Simulation summary

| crystal | space group | observed | method | volume per atom [Å³ per atom] |
|---|---|---|---|---|
| LiTlMgGeSe4 | I-4, tetragonal | - | r2SCAN | 26.2 |
| Hf4Ge2N3 | P63/mmc, hexagonal | - | r2SCAN | 14.2 |
| CsZr9O6N6 | P-62m, hexagonal | - | r2SCAN | 15.5 |
| Mg3Ni4ScTi8O24 | R-3 | - | r2SCAN | 10.2 |
| Ni2V2O7 (nickel pyrovanadate) | P-3, trigonal | Ni2V2O7 (P21/c): volume 11.33 Å³/atom (diffraction) | r2SCAN+rVV10 | 10.7 |
| FeAlGe | I4mm, tetragonal | - | r2SCAN | 13.1 |
| BiReO4 | Cmcm | volume 13.20 Å³/atom (diffraction) | r2SCAN | 13.3 |
| Ti3NbC4 | Cmmm, orthorhombic | - | r2SCAN | 10.4 |
| YFe3Ge2 | P6/mmm, hexagonal | - | r2SCAN | 15.4 |
| Hf2N2Po | C2/c, monoclinic | - | r2SCAN | 19.2 |
| AlMo3Si2ON8H3 | Cm, monoclinic | - | r2SCAN+D4 | 9.5 |
| Th3SbN3 | C2/m, monoclinic | - | r2SCAN | 21.7 |